Computed values

At the DFT-PBEsol level, Zr3HfO8 [R-3m] shows a calculated density of 7.456 g/cm3, a nearest-neighbor distance averaged over all atoms of 2.183 angstrom, a unit-cell parameter a of 3.575 angstrom, a lattice constant c of 35.03 angstrom and an average Hf-site bond length (8 nearest neighbors) of 2.178 angstrom.

According to SevenNet-0+D3(BJ) (machine-learned potential), tetragonal CdHg4Te5 [I-4m2, no. 119] has a lowest optical-branch frequency at the BZ center (negative for an imaginary mode) of 10.52 cm-1.

According to DFT-PBE, rhombohedral In2NP [R3m, no. 160] (+1% equibiaxial strain in (0001)) has a perpendicular strain ε⊥ along the (0001) normal of -0.557 %.

According to DFT (LDA), cubic VS2 [Pa-3, no. 205] has a highest spin moment of any atom of 2.271 Bohr magnetons.

At the DFT-r2SCAN level, TiSi3C4 [P3m1] shows a calculated band-gap energy of 1.33 eV.

According to PET-OMat-S (machine-learned potential), Hg6STe5 [Cm] has a lowest optical-branch frequency at the BZ center (negative for an imaginary mode) of 15.46 cm-1.

At the LAK level, Hf2CN [R-3m] shows a density of electronic states g(E) within roughly 0.4 eV on either side of the Fermi level of 0.202 states/eV per atom.

Experimentally, ZnS (F-43m) has a highest zone-centre phonon of 278 cm⁻¹ (at 16 K, by Raman scattering). According to DFT-PBEsol, B1 ZnS (remark: without LO-TO splitting) has a maximum zone-center phonon frequency (no LO-TO splitting) of 112 cm-1.

According to DFT-r2SCAN, Zn4TeSSe2 [P3m1] (-2% biaxial strain in the (0001) plane) has a V/N of 22.7 Å^3/atom.

According to rev-vdW-DF2, rhombohedral LiGaTe2 [R3m, no. 160] has a heat of formation of -0.24 eV atom⁻¹.

According to MACE-MPA-0 (machine-learned potential), rhombohedral CoNi3Si4 [R3, no. 146] (-1% equibiaxial strain in (0001)) has a V/N of 10.9 Å^3/atom.

At the DFT-PBE level, TaNb2N3 [Cmcm] (Cmcm order with 44% unlike pairs) shows a calculated density of 10.55 g/cm3, a nearest-neighbor distance averaged over all atoms of 2.205 angstrom, a unit-cell parameter a of 2.976 angstrom, a b lattice parameter of 15.48 angstrom and a lattice constant c of 5.584 angstrom.

At the DFT-PBEsol level, orthorhombic Zn5SSe3Te [Imm2, no. 44] (biaxially strained by +3% in the (001) plane, cell otherwise fixed) shows a calculated band-gap energy of 0.88 eV.

At the rVV10 level, monoclinic Ge4NF4Cl [Cm, no. 8] shows a calculated band-gap energy of 2.50 eV.

According to PBE+D3(BJ), monoclinic ZrSn3S8 [C2/m, no. 12] (+1% [010] uniaxial strain, lateral dimensions fixed) has a nearest-neighbor distance averaged over all atoms of 2.576 angstrom, a shortest S–X distance (X in the first shell) of 2.564 angstrom and a maximum first-shell bond length around sulfur of 2.624 angstrom.

At the DFT-PBEsol level, TaRu [Pm-3m] (on the lattice of ZrRu) (remark: without LO-TO splitting) shows a maximum zone-center phonon frequency (no LO-TO splitting) of 98 cm-1.

Experimentally, YCo5 (P6/mmm) has a density of 7.6 g/cm³ (X-ray density) and a = 4.94, c = 3.98 Å (CaCu5 type). At the DFT-PBEsol level, CaCu5-type YCo5 shows a calculated density of 8.083 g/cm3, a nearest-neighbor distance averaged over all atoms of 2.461 angstrom, a unit-cell parameter a of 4.834 angstrom, a lattice constant c of 3.894 angstrom and a d_avg (Co site to first-shell neighbours) of 2.403 angstrom.

At the DFT-PBEsol level, trigonal In4YSc3N8 [P3m1, no. 156] (-2% equibiaxial strain in (11-20)) shows a V/N of 14.9 Å^3/atom.

At the DFT-r2SCAN level, orthorhombic Au2Cu2In3Sn [Pmm2, no. 25] (-2% equibiaxial strain in (010)) shows a unit-cell parameter a of 3.636 angstrom, a b lattice parameter of 4.297 angstrom, a lattice constant c of 9.937 angstrom, a calculated density of 10.53 g/cm3, a nearest-neighbor distance averaged over all atoms of 2.681 angstrom and a shortest Cu–X distance (X in the first shell) of 2.645 angstrom.

At the DFT-PBE level, tetragonal Nb2Cr2CN [P4mm, no. 99] (+1.5% axial strain in the [100] direction) shows a V/N of 11.5 Å^3/atom.

According to DFT-r2SCAN, orthorhombic Cs2Tl2Br3Cl3 [Fmm2, no. 42] (-1.6% axial strain in the [010] direction) has an average electron effective mass of 0.27 m_0.

According to DFT (LDA), 1T-HfSe2 [P-3m1, no. 164] has a V/N of 23.2 Å^3/atom.

According to DFT-PBEsol, rhombohedral BaSrNBr [R3m, no. 160] (+1.2% axial strain in the [0001] direction) has a V/N of 26.3 Å^3/atom.

According to DFT-r2SCAN, Ba2IrMnO6 [I4/mmm] has a magnetization M of 0.00 μB/atom.